Calculated properties

[PBE+D3] nine-layer rhombohedral RuBaO3: m_spin(Ru) = 0.54 μ_B
[vdW-DF-cx] Ru3Ba4O10 (space group Cmce): m_spin(Ru) = 0.69 μ_B; vs experimental value: ordered moment = 1 μB (for Ru, roughly, the largest, on the Ru at the trimers' ends)
[rev-vdW-DF2] RuO2 (space group Pa-3): m_spin(Ru) = 0.00 μ_B
[r2SCAN0] B2 RuGa (space group Pm-3m): m_spin(Ru) = 0.22 μ_B